According to DSH, β-Cu2HgI4 has a calculated bandgap of 2.8 eV. As measured, Cu2HgI4 (I-42m) has a band gap of 1.96 eV (film, optical measurement).

At the r²SCAN+D3(BJ)-ATM level, Hg2Zn3S2Te3 (space group #44) shows a calculated bandgap of 0.3 eV.

According to DFT (PBEsol), Ti2NbCu (space group #225) has a calculated bandgap of 0.0 eV.

According to r2SCAN meta-GGA, HfAuNiZn (space group #216) has a calculated bandgap of 0.0 eV.

According to DFT (PBEsol), InAlGa2AsSb3 (space group #6) has a calculated bandgap of 0.0 eV.

According to GW (G0W0 from HSE06), Ti3S4Se2 (space group #156) (using the Hf3S4Se2 cell parameters) has a calculated bandgap of 1.1 eV.

At the DFT (PBEsol) level, InTaO4 (space group #12) shows a calculated bandgap of 3.6 eV.

At the HSE03 level, Na2TiF6 (space group #189) shows a calculated bandgap of 5.6 eV.